{"compound": "TiGe", "space_group": "F4̄3m", "method": "r²SCAN", "formation energy [eV/atom]": 0.3}
{"compound": "BAlPSb", "space_group": "R3m", "system": "at 4 GPa", "method": "GGA-PBEsol", "lattice constant a [Å]": 3.120, "lattice constant c [Å]": 24.00, "density [g/cm³]": 4.692, "mean distance to the nearest neighbour [Å]": 2.143, "mean distance from the P site to its 3 nearest neighbours [Å]": 1.893}
{"compound": "Zn₄GeSiO₈", "space_group": "I4̄", "method": "DFT-LDA", "volume [Å³/atom]": 11}
{"compound": "cubic RbPbI3", "space_group": "Pm-3m", "method": "PET-OMAD-S (machine-learned potential)", "bulk modulus [GPa]": 17}
{"compound": "rock-salt InSe", "space_group": "Fm3̄m", "method": "r²SCAN", "remark": "doubtful: it includes the strain energy of another functional's geometry", "formation energy [eV/atom]": -0.5, "measured": "InSe (phase not stated): formation enthalpy = -28.2 kcal/mol (298 K, combustion calorimetry)"}
{"compound": "fcc Au", "method": "GGA-PBEsol", "lattice constant a [Å]": 4.078, "density [g/cm³]": 19.29, "mean distance to the nearest neighbour [Å]": 2.883, "measured": "a = 4.078 Å (fcc, 298 K), density = 19.32 g/cm³ (cast)"}
{"compound": "SrPd₂As₂", "space_group": "I4/mmm", "system": "at 8 GPa", "method": "PET-MAD-S 1.6 (machine-learned potential)", "volume [Å³/atom]": 18}
{"compound": "AlB₃N₃P", "space_group": "P6̄m2", "method": "HSE03", "computed smallest direct gap [eV]": 1.110}